Computed values

When Y2HfAs3 in C2/m is calculated with DFT-PBEsol, the average volume per atom is 22.0 Å³/atom.

We ran PET-OMat-S (machine-learned potential) on AgTeI in C2/m, No. 12 and found that its formation enthalpy is -0.23 eV atom⁻¹.

When TiZnGa in P63/mmc, No. 194 is calculated with DFT (LDA), the density of states within about 0.4 eV of the Fermi energy is 0.495 states/eV per atom.

When the (10-10) Rh2NiIn3 surface in P-3m1, No. 164 (thickness t = 3.9 Å) is calculated with WC (remark: doubtful: it includes the strain energy of another functional's geometry), the γ_surf is 1.47 J/m².

When the (100) NbPd surface in C2/m, No. 12 (thickness t = 9.1 Å) is calculated with hybrid DFT (HSE06), the work function Φ is 4.25 eV.

We ran rev-vdW-DF2 on the (10-10) Ti2NbRu6Al3 surface in P-3m1, No. 164 (thickness t = 3.7 Å) (remark: doubtful: it includes the strain energy of another functional's geometry) and found that its γ_surf is 2.86 J/m².

We ran DFT-PBEsol on CaNiSi2 in P63/mmc, No. 194 and found that its lowest optical phonon frequency at Γ (imaginary shown as negative) is 91.54 cm^-1.

When the (11-20) Na2Ta2SeS3 surface in P3m1, No. 156 (thickness t = 6.8 Å) is calculated with DFT-PBEsol, the γ_surf is 1.30 J/m².

We ran DFT (r2SCAN) on a neutral Ta interstitial in TaNbSi3C5 in P3m1 (40-atom cell) and found that its density of states within about 0.4 eV of the Fermi energy is 0.294 states/eV per atom.

We ran hybrid DFT (HSE06) on selenium-site antimony (4-fold site) in Rb2ThAg2Se4 in C2/m, No. 12 (dopant: Sb, 25%) and found that its computed E_LUMO − E_HOMO is 0.000 eV.

We ran hybrid DFT (HSE06) on indium tantalate in C2/m, No. 12 and found that its unit-cell parameter a is 13.25 Å, its lattice constant b is 3.880 Å, its lattice constant c is 6.940 Å, its theoretical density is 7.020 g/cm^3, its mean nearest-neighbor separation is 1.942 Å and its ∠(a, c) of the conventional cell is 107.4 °.

We ran DFT-PBEsol on the (10-10) Ra2SrPo3 surface in P-3m1, No. 164 (thickness t = 17.4 Å) and found that its ionisation energy is 4.25 eV.

We ran hybrid DFT (HSE06) on zinc-site germanium in ilmenite-type zinc metastannate (substituted fraction x = 1/8) and found that its computed largest energy gap near the Fermi level is 1.877 eV and its computed E_LUMO − E_HOMO is 1.789 eV. In experiments on undoped ZnSnO3 (R-3), the band gap is 3.7 eV (powder, optical absorption).

We ran r²SCAN+rVV10 on the (110) TaCo8 surface in I4/mmm, No. 139 (thickness t = 10.6 Å) and found that its work function Φ is 4.54 eV.

We ran DFT (r2SCAN) on La2AgSi2 in C2/m, No. 12 and found that its average volume per atom is 24.5 Å³/atom.

When germanium-site silicon in YAlGeO5 in Pbam, No. 55 (substituted fraction x = 1/4) is calculated with DFT (r2SCAN), the substitutional energy is -3.09 eV.

We ran DFT (r2SCAN) on molybdenum-site tantalum in Al2MoO6 in P42/mnm, No. 136 (substituted fraction x = 1/4) and found that its substitutional energy is -1.89 eV.

We ran hybrid DFT (HSE06) on calcium-site gallium in monocalcium aluminate in P21/m, No. 11 (substituted fraction x = 1/4) and found that its computed largest energy gap near the Fermi level is 2.474 eV, its computed E_LUMO − E_HOMO is 1.522 eV, its net spin magnetic moment per cell is 1 μB and its maximum atom-resolved spin moment is 0.452 μB.

We ran r²SCAN+SOC on Re substituting for Cu in LaCuO3 in R-3c (1 in 8) (remark: doubtful: it includes the strain energy of another functional's geometry) and found that its substitutional energy is -4.89 eV.

We ran HSE06@PBE on ordered Mo0.5W0.5O3 in P4mm, No. 99 and found that its computed VBM–CBM gap is 1.80 eV.

When the (11-20) cobalt aluminide surface in P3m1, No. 156 (thickness t = 5.3 Å) is calculated with PET-OMat-S (machine-learned potential), the γ_surf is 1.65 J/m².

We ran HSE12s+SOC on the (10-10) surface of CdZn2Se3 in P31m (6.1 Å film) and found that its computed E_g^dir is 2.836 eV.

We ran MS-PBEl on a neutral hydrogen interstitial in Hf5NbN6 in P-6m2, No. 187 (supercell of 48 atoms) and found that its density of states within about 0.4 eV of the Fermi energy is 0.234 states/eV per atom.

When Mg3La4Co2 in P2/m, No. 10 is calculated with DFT (r2SCAN), the closest atom–atom distance is 2.473 Å.

When La2ZnSi in P21/m is calculated with MACE-MPA-0 (machine-learned potential), the compression modulus is 44 GPa.

When vanadium-site hafnium in B-vanadium pentoxide in C2/c, No. 15 (dopant: Hf, 25%) is calculated with r²SCANh (remark: doubtful), the computed largest energy gap near the Fermi level is 1.658 eV. As measured, undoped V2O5 (Pmmn) has a band gap of 2.1 eV.

When AuAg5Zn6 in Cmmm, No. 65 is calculated with hybrid DFT (HSE06), the computed VBM–CBM gap is 0.00 eV.

We ran DFT (r2SCAN) on the (11-20) bcc vanadium surface (thickness t = 10.7 Å) and found that its density of states within about 0.2 eV of the Fermi energy is 1.539 states/eV per atom.

When the (100) AuAg4In surface in C2/m, No. 12 (thickness t = 17.3 Å) is calculated with DFT-PBEsol, the density of states within about 0.2 eV of the Fermi energy is 0.302 states/eV per atom.

We ran r²SCAN+D3(BJ)-ATM on nitrogen-site silicon (6-fold site) in YZn3N3 in P63/mmc, No. 194 (dopant: Si, 16.7%) (remark: doubtful) and found that its net spin magnetic moment per cell is 0.086 μB and its maximum atom-resolved spin moment is 0.027 μB.

We ran mBEEF on a neutral missing tantalum atom (site 1 of 3) in HfTa5W6 in C2/m, No. 12 (supercell size: 24 atoms, reference: pure elements) (remark: doubtful: it includes the strain energy of another functional's geometry) and found that its formation enthalpy is 5.44 eV.

We ran DFT (r2SCAN) on the (10-11) Pt3Ag2 surface in R-3m, No. 166 (thickness t = 4.8 Å) and found that its density of states within about 0.2 eV of the Fermi energy is 1.051 states/eV per atom.